Computed values

the Ti-Nb-Zn compound TiNbZn2 in P4/mmm, tetragonal (+1% uniaxial deformation along [100]) was studied in r2SCAN meta-GGA, where its unit cell dimension c equals 3.891 Å, its D_calc equals 7.264 g/cm3, its average distance from each atom to its closest neighbor equals 2.779 Å, its minimum first-shell distance around Ti equals 2.779 Å, its largest Ti–ligand distance in the first coordination shell equals 2.824 Å and its mean lateral strain ε_lat equals -0.334 %. Ni3Sn in P63/mmc (+0.8% biaxial strain in the (10-10) plane) was studied in r2SCAN meta-GGA, where its unit cell dimension c equals 4.242 Å, its D_calc equals 9.675 g/cm3, its average distance from each atom to its closest neighbor equals 2.533 Å, its minimum first-shell distance around Sn equals 2.615 Å, its largest Sn–ligand distance in the first coordination shell equals 2.646 Å and its lattice strain perpendicular to the (10-10) planes equals -0.658 %. In experiments on unstrained Ni3Sn (DO19, P63/mmc), a = 5.29, c = 4.24 Å. hafnium tin antimonide (Hf2SnSb3) in P-4m2, tetragonal ((100) in-plane biaxial strain of +0.75%) was studied in r2SCAN meta-GGA, where its unit cell dimension c equals 8.727 Å, its D_calc equals 9.694 g/cm3, its average distance from each atom to its closest neighbor equals 2.978 Å, its minimum first-shell distance around Sn equals 2.873 Å, its largest Sn–ligand distance in the first coordination shell equals 3.088 Å and its lattice strain perpendicular to the (100) planes equals -0.589 %. Within r2SCAN meta-GGA, niobium ruthenium silicide (NbRuSi) in P-6m2, hexagonal ((10-10) in-plane biaxial strain of +2%) is found to have a unit cell dimension c of 2.971 Å, a D_calc of 8.124 g/cm3, an average distance from each atom to its closest neighbor of 2.531 Å, a minimum first-shell distance around Ru of 2.399 Å, a largest Ru–ligand distance in the first coordination shell of 2.439 Å and a lattice strain perpendicular to the (10-10) planes of -1.560 %. nickel oxide in P3m1, trigonal was studied in r2SCAN meta-GGA (remark: doubtful: two programs disagree under PBEsol), where its unit cell dimension c equals 13.28 Å. Within r2SCAN meta-GGA, Au2ZnGeS3Te in Cm, monoclinic (remark: doubtful: two programs disagree under PBEsol) is found to have a unit cell dimension c of 7.299 Å. Within r2SCAN+D3(BJ), SrMgAsI in R-3m (remark: doubtful) is found to have a unit cell dimension c of 44.09 Å. Within r2SCAN+rVV10, HgSiSbH in P3m1, trigonal (remark: doubtful: two programs disagree under rev-vdW-DF2) is found to have a unit cell dimension c of 7.693 Å. BTeF in P3m1 was studied in r2SCAN+D3(BJ) (remark: doubtful: two programs disagree under rev-vdW-DF2), where its unit cell dimension c equals 5.225 Å. Within r2SCAN meta-GGA, the Ti-Ag compound Ti2Ag in I4/mmm, tetragonal (-1% uniaxial deformation along [100]) is found to have a unit cell dimension c of 11.96 Å, a D_calc of 6.618 g/cm3, an average distance from each atom to its closest neighbor of 2.831 Å, a minimum first-shell distance around Ti of 2.790 Å, a largest Ti–ligand distance in the first coordination shell of 2.933 Å and a mean lateral strain ε_lat of 0.349 %. Experimentally, unstrained Ti2Ag (MoSi2 type (C11b), I4/mmm) has a = 2.96, c = 11.85 Å (converted to the accepted unit cell). Within r2SCAN meta-GGA, Li2BaAsP in I4mm, tetragonal (remark: doubtful) is found to have a unit cell dimension c of 10.37 Å. Within r2SCAN meta-GGA, macedonite (lead titanate) (-0.75% uniaxial deformation along [110]) (remark: doubtful: two programs disagree under PBEsol) is found to have a unit cell dimension c of 4.436 Å. In experiments on unstrained PbTiO3 (tetragonal perovskite, P4mm), c = 4.14 Å. Within r2SCAN meta-GGA, aluminum phosphide in P42/mnm, tetragonal ((100) in-plane biaxial strain of +1%) is found to have a unit cell dimension c of 3.932 Å, a D_calc of 2.226 g/cm3, an average distance from each atom to its closest neighbor of 2.364 Å, a minimum first-shell distance around Al of 2.364 Å, a largest Al–ligand distance in the first coordination shell of 2.395 Å and a lattice strain perpendicular to the (100) planes of -1.082 %. Experimentally, unstrained AlP (zincblende, F-43m) has a density of 2.42 g/cm³ (298 K). scheelite-type barium molybdate in I41/a, tetragonal (+1.6% uniaxial deformation along [100]) was studied in r2SCAN meta-GGA, where its unit cell dimension c equals 12.70 Å, its D_calc equals 4.890 g/cm3, its average distance from each atom to its closest neighbor equals 1.933 Å, its minimum first-shell distance around Ba equals 2.738 Å, its largest Ba–ligand distance in the first coordination shell equals 2.804 Å and its mean lateral strain ε_lat equals -0.610 %. Experiment gives unstrained BaMoO4 (I41/a) a density of 4.975 g/cm³ (298 K). Experiment gives unstrained BaMoO4 (scheelite, I41/a) a = 5.58, c = 12.82 Å (synchrotron powder X-ray diffraction). Within r2SCAN meta-GGA, rhombohedral barium titanate ((10-10) in-plane biaxial strain of +1%) is found to have a unit cell dimension c of 7.052 Å, a D_calc of 5.882 g/cm3, an average distance from each atom to its closest neighbor of 2.063 Å, a minimum first-shell distance around Ba of 2.783 Å, a largest Ba–ligand distance in the first coordination shell of 2.990 Å and a lattice strain perpendicular to the (10-10) planes of -0.639 %. As measured, unstrained BaTiO3 (R3m) has a = 5.654, c = 6.953 Å (diffraction). As measured, unstrained BaTiO3 (tetragonal, P4mm) has a density of 6.016 g/cm³ (powder, X-ray density, XRD Rietveld). Within r2SCAN meta-GGA, In in I4/mmm (-1.5% biaxial strain in the (100) plane) is found to have a unit cell dimension c of 5.006 Å, a D_calc of 7.367 g/cm3, an average distance from each atom to its closest neighbor of 3.166 Å, a minimum first-shell distance around In of 3.166 Å, a largest In–ligand distance in the first coordination shell of 3.382 Å and a lattice strain perpendicular to the (100) planes of 1.535 %. Measurements on unstrained In (distorted ccp, I4/mmm) find a density of 7.31 g/cm³. Measurements on unstrained In (tetragonal, I4/mmm) find a = 3.252, c = 4.946 Å (299 K). NiAs-type scandium monotelluride in P63/mmc, hexagonal (+1% uniaxial deformation along [1-100]) was studied in r2SCAN meta-GGA, where its unit cell dimension c equals 6.887 Å, its D_calc equals 5.561 g/cm3, its average distance from each atom to its closest neighbor equals 2.952 Å, its minimum first-shell distance around Sc equals 2.952 Å, its largest Sc–ligand distance in the first coordination shell equals 2.958 Å and its mean lateral strain ε_lat equals -0.271 %. Experiment gives unstrained ScTe (NiAs type, P63/mmc) a = 4.12, c = 6.748 Å (298 K). Experiment gives unstrained ScTe (hexagonal, P63/mmc) a density of 5.65 g/cm³ (298 K). Within r2SCAN meta-GGA, sodium tetraiodoaluminate in I-4, tetragonal (remark: doubtful) is found to have a unit cell dimension c of 10.99 Å. Within r2SCAN meta-GGA, the Pd-Tl compound Pd2Tl3 in P-3m1, trigonal ((10-10) in-plane biaxial strain of -2.4%) is found to have a unit cell dimension c of 5.515 Å, a D_calc of 12.51 g/cm3, an average distance from each atom to its closest neighbor of 2.764 Å, a minimum first-shell distance around Pd of 2.746 Å, a largest Pd–ligand distance in the first coordination shell of 3.246 Å and a lattice strain perpendicular to the (10-10) planes of 3.532 %. Within r2SCAN meta-GGA, chalcopyrite CuBS2 ((100) in-plane biaxial strain of +2.25%) is found to have a unit cell dimension c of 9.246 Å, a D_calc of 3.996 g/cm3, an average distance from each atom to its closest neighbor of 2.040 Å, a minimum first-shell distance around Cu of 2.274 Å, a largest Cu–ligand distance in the first coordination shell of 2.278 Å and a lattice strain perpendicular to the (100) planes of -2.133 %. When unstrained CuBS2 (I-42d) is measured, a = 5.044, c = 8.947 Å (powder X-ray diffraction). alpha-gallium oxide ((10-10) in-plane biaxial strain of -2.4%) was studied in r2SCAN meta-GGA, where its unit cell dimension c equals 13.12 Å, its D_calc equals 6.640 g/cm3, its average distance from each atom to its closest neighbor equals 1.896 Å, its minimum first-shell distance around O equals 1.888 Å, its largest O–ligand distance in the first coordination shell equals 2.098 Å and its lattice strain perpendicular to the (10-10) planes equals 2.089 %. Experiment gives unstrained Ga2O3 (alpha, R-3c) a density of 6.44 g/cm³. Experiment gives unstrained Ga2O3 (corundum, R-3c) a = 4.982, c = 13.439 Å. KSr2O6I in R-3 (-0.75% biaxial strain in the (11-20) plane) was studied in r2SCAN meta-GGA, where its unit cell dimension c equals 14.03 Å, its D_calc equals 4.749 g/cm3, its average distance from each atom to its closest neighbor equals 2.069 Å, its minimum first-shell distance around K equals 2.531 Å, its largest K–ligand distance in the first coordination shell equals 2.574 Å and its lattice strain perpendicular to the (11-20) planes equals 0.617 %. Within r2SCAN meta-GGA, Sc2TeS in R3m, rhombohedral ((11-20) in-plane biaxial strain of +2%) is found to have a unit cell dimension c of 20.57 Å, a D_calc of 4.775 g/cm3, an average distance from each atom to its closest neighbor of 2.689 Å, a minimum first-shell distance around S of 2.579 Å, a largest S–ligand distance in the first coordination shell of 2.674 Å and a lattice strain perpendicular to the (11-20) planes of -1.211 %. Within r2SCAN meta-GGA, the Ni-Cu-In compound NiCu3In2 in P-3m1, trigonal ((10-10) in-plane biaxial strain of +2.4%) is found to have a unit cell dimension c of 5.549 Å, a D_calc of 9.052 g/cm3, an average distance from each atom to its closest neighbor of 2.622 Å, a minimum first-shell distance around In of 2.624 Å, a largest In–ligand distance in the first coordination shell of 3.228 Å and a lattice strain perpendicular to the (10-10) planes of -2.542 %.